Simulation summary

Within r2SCAN+rVV10, LiCu2P2 (I4/mmm) is found to have a net magnetic moment of 0.0 μB per atom.
Within r2SCAN, KYSi (No. 129) is found to have a calculated band gap of 0.7 eV.
Rh₂TaSn (No. 139) was studied in r2SCAN, where its formation energy equals -0.5 eV per atom.
CsNi₂Sb₂ (No. 12) was studied in r2SCAN, where its density equals 5.96 g/cm³, its energy above competing phases equals 31 meV/atom, its cohesive energy equals 3.33 eV/atom and its states at Fermi level equals 0.33 per eV per atom.
RbB₂F₇ (No. 1) was studied in r2SCAN+rVV10, where its formation energy equals -3.2 eV per atom.
Within r2SCAN, Li₃VO₄ (No. 31) is found to have an electronic permittivity of 3.06, a lowest optical vibration at Γ of 145 cm⁻¹ and a highest vibration at Γ, with the longitudinal shift of 941 cm⁻¹.
Within BEEF-vdW, Ba2SnP2F2 (P-4m2) is found to have a volume of 25 Å³ per atom.
KB3N3F (P-6) was studied in r2SCAN, where its density equals 2.11 g/cm³, its energy above competing phases equals 66 meV/atom and its cohesive energy equals 6.03 eV/atom.
Ni(OH)2 (P41212) was studied in r2SCAN, where its formation energy equals -1.1 eV per atom. Experimentally, Ni(OH)2 (α) has a formation enthalpy of -529.7 kJ/mol (298 K).
AlGeSe (R-3m) was studied in an optimally tuned hybrid with spin-orbit coupling, where its calculated band gap equals 1.5 eV.
HgTi₂Si₂N₅ (No. 156) was studied in r2SCAN+rVV10, where its share of sunlight that a flat surface absorbs equals 49 %, its plasmonic quality −ε1/ε2 at 633 nm equals 0.40 and its reflectance at 633 nm equals 46 %.
Mg₂Rh₄TlSn (No. 166) was studied in r2SCAN, where its volume equals 16 Å³ per atom.
SnO₂ (No. 87) was studied in r2SCAN, where its volume equals 15 Å³ per atom. In experiments on SnO2 (P42/mnm), the volume is 11.92 Å³/atom (diffraction).
Within PBEsol, Y₂ReTc₃ (No. 194) is found to have a calculated band gap of 0.0 eV.
Within HSE06, CaZn(SeCN)4 (P-1) is found to have a calculated band gap of 4.3 eV.
BaCl₄ (No. 141) was studied in time-dependent LDA, where its main peak of electron energy loss by TDDFT equals 24.3 eV.